Relaxed structures from a DFT study of interstitial W in TiO2 (I41/amd)

They can include metastable forms and reference structures, such as a clean host or a free molecule. Learned potentials proposed many of the starting structures, and made any amorphous part.

A periodic cell (O48Ti24W, charge +6), relaxed in r2SCAN with forces of up to 0.35 eV/Å left:
73
Lattice="0 0 9.58 -7.5551 7.5551 0 -9.4438 -1.8888 4.79" pbc="T T T"
Ti -7.498 6.726 1.133
Ti -3.631 2.859 1.208
O -5.54 2.812 1.595
O -11.26 6.633 3.095
O -7.694 6.673 3.069
O -7.534 2.758 3.159
O -3.704 3.001 3.234
Ti -5.683 -0.911 3.577
Ti -5.54 2.814 3.622
Ti -9.381 2.78 3.678
Ti -9.495 6.64 3.72
O -9.432 0.938 3.996
O -5.577 0.951 3.984
O -1.894 0.971 4
O -13.229 4.731 3.975
O -5.811 4.726 3.968
O -9.435 4.711 4.062
O -9.62 -0.944 5.559
O -5.664 -0.938 5.572
O -13.19 2.849 5.567
O -9.418 2.824 5.601
O -5.642 2.837 5.558
O -9.474 6.605 5.595
Ti -9.473 4.693 5.95
Ti -5.701 4.707 5.858
Ti -13.298 4.755 5.887
Ti -9.404 0.915 6.002
Ti -1.922 0.93 6.036
Ti -5.67 0.951 5.993
O -7.55 0.913 6.385
O -3.797 0.926 6.426
O -11.273 1.038 6.446
O -15.147 4.744 6.35
O -11.348 4.734 6.437
O -7.585 4.723 6.443
O -1.893 0.829 7.976
O -9.417 0.87 7.976
O -5.701 1.15 7.993
O -5.56 4.513 7.974
O -13.386 4.571 7.971
O -9.466 4.936 8.196
Ti -11.67 4.8 8.271
Ti -7.266 4.77 8.278
Ti -11.25 0.933 8.411
Ti -7.563 0.913 8.375
Ti -3.813 0.973 8.368
Ti -15.286 4.741 8.372
O -7.543 -0.939 8.748
O -3.646 2.827 8.816
O -11.591 6.616 8.776
O -7.348 6.606 8.756
O -10.937 2.968 8.933
O -7.947 2.974 8.933
W -9.437 4.346 9.932
O -7.466 0.921 10.348
O -15.242 4.726 10.331
O -11.423 0.926 10.39
O -3.632 0.947 10.405
O -11.296 4.701 10.375
O -7.582 4.696 10.394
Ti -7.58 -0.982 10.77
Ti -11.552 2.683 10.846
O -9.452 6.099 10.773
Ti -11.444 6.724 10.757
Ti -7.299 2.663 10.869
O -13.293 2.948 11.13
O -9.427 2.934 11.145
O -5.677 -1.005 11.163
O -9.457 -0.875 11.168
O -7.534 -0.895 12.74
O -11.298 2.805 12.726
Ti -9.453 -0.932 13.111
Ti -13.144 2.82 13.247

A periodic cell (O48Ti24W, charge +5, atomic moments summing to 0.9 μB), relaxed in r2SCAN with forces of up to 0.54 eV/Å left:
73
Lattice="0 0 9.58 -7.5551 7.5551 0 -9.4438 -1.8888 4.79" pbc="T T T"
Ti -3.688 2.869 1.186
Ti -7.333 6.752 1.185
O -9.451 6.395 1.427
O -5.582 2.759 1.583
O -7.582 2.743 3.102
O -11.321 6.663 3.102
O -7.595 6.653 3.093
O -3.766 2.868 3.189
Ti -5.723 -0.942 3.604
Ti -9.422 2.716 3.611
Ti -5.627 2.797 3.599
Ti -9.484 6.694 3.62
O -9.444 4.707 3.934
O -9.461 0.896 3.955
O -5.668 0.929 3.985
O -1.887 0.962 3.956
O -13.127 4.717 3.968
O -5.761 4.7 3.963
O -13.19 2.838 5.547
O -9.423 2.807 5.51
O -9.49 6.603 5.518
O -5.625 -0.956 5.562
O -9.505 -0.928 5.582
O -5.736 2.814 5.558
Ti -9.445 4.703 5.787
Ti -13.154 4.732 5.909
Ti -5.747 4.679 5.903
Ti -9.41 0.934 6
Ti -5.673 0.93 5.982
Ti -1.933 0.923 5.999
O -15.034 4.744 6.332
O -7.555 0.9 6.378
O -11.303 0.984 6.392
O -3.79 0.984 6.378
O -11.255 4.706 6.436
O -7.644 4.712 6.44
O -13.288 4.682 7.937
O -5.611 4.741 7.933
O -1.917 0.848 7.956
O -5.674 0.918 7.966
O -9.432 0.992 7.957
Ti -11.309 0.964 8.347
Ti -11.513 4.728 8.326
Ti -7.381 4.686 8.331
Ti -7.55 0.905 8.352
Ti -3.795 0.953 8.352
Ti -15.161 4.709 8.394
O -9.449 4.703 8.375
O -7.583 -0.968 8.778
O -11.37 2.849 8.824
O -7.479 2.827 8.818
O -3.761 2.827 8.774
O -11.415 6.585 8.824
O -7.536 6.566 8.83
O -15.167 4.683 10.337
W -9.452 4.709 10.266
O -11.281 0.896 10.366
O -7.639 0.884 10.367
O -3.706 0.974 10.369
O -11.397 4.713 10.48
O -7.507 4.694 10.475
Ti -7.658 -1.013 10.762
Ti -4.018 -0.776 10.771
Ti -7.327 2.636 10.77
Ti -11.565 2.659 10.757
O -9.442 3.023 11
O -13.31 2.772 11.119
O -9.486 -0.998 11.185
O -5.763 -0.898 11.163
O -11.309 2.76 12.668
O -7.582 -1.019 12.771
Ti -9.48 -0.996 13.14
Ti -13.182 2.815 13.186
